perturbation theory (r²SCAN) gives Y₂GeI₂ (space group R-3m) (temperature: 900, bands: hse06, carriers: electrons, doping: 19) an ε∞ used in AMSET of 10.1.

r²SCAN predicts that GdMgRuB₆ (gadolinium magnesium ruthenium boride) (space group Pbam) has a ΔHf of -0.57 eV per atom.

r²SCAN predicts that Li₂Ni₆RhH₉ (lithium nickel rhodium hydride) (space group P-31m) has a bulk resistivity at room temperature of 17.8 μΩ-cm.

HSE gives BiCu₂O₂(PO₄) (space group Pnma) a ΔHf of -1.47 eV per atom.

strained cells' stresses (r²SCAN+rVV10) predicts that Bi₂Se₂S (space group Pnma) has a longitudinal modulus used as AMSET input of 57 GPa.

r²SCAN+U predicts that MnRhO₄ (manganese rhodium oxide) (space group P2₁/c) has a shear modulus of 108 GPa and a Young's modulus of elasticity of 280 GPa.

MPB, on r²SCAN with the gap of HSE06 predicts that rhombohedral perovskite HgTiO₃ (space group R3c) has a smallest distance between the centers of two waveguides for 633 nm light of 657 nm.

r²SCAN gives ThCr2Si2-type RbCo2Se2 (space group I4/mmm) a bulk modulus of 41 GPa.

r²SCAN gives Ta₂Se (tantalum selenide) (space group P4/nmm) an atomic volume of 19.5 Å3/atom. Experiment gives it a volume of 18.67 Å³/atom (diffraction).

r²SCAN+rVV10 gives the (1 0 3) facet of Hf₃C (hafnium carbide) (space group Immm) a work function Φ of 3.81 eV.

r²SCAN+rVV10 predicts that the (10-12) facet of SnTe (tin telluride) (space group P6₃mc) has a surface energy per unit area of 0.38 J/m^2.

r²SCAN+rVV10 predicts that La16As2O16Te3Se2 (space group C2/m) has a shear modulus of 30 GPa and a Young's modulus of elasticity of 78 GPa.

r²SCAN+rVV10 predicts that CaSnTe₂ (calcium tin telluride) (space group C2/c) has a ΔHf of -1.07 eV per atom.

G0W0 from r²SCAN, with spin-orbit coupling where it matters, at 300 K predicts that MgGeO₃ ilmenite has a hole DOS effective mass (G0W0) of 8.01 m₀.

r²SCAN predicts that LiBeSc₂Ti₄N₇ (space group R3m) has a bulk modulus of 247 GPa.

r²SCAN gives the (1 1 1) facet of HgBe₃Te₄ (mercury beryllium telluride) (space group I-42m) (remark: may be polar) a surface energy per unit area of 0.50 J/m^2.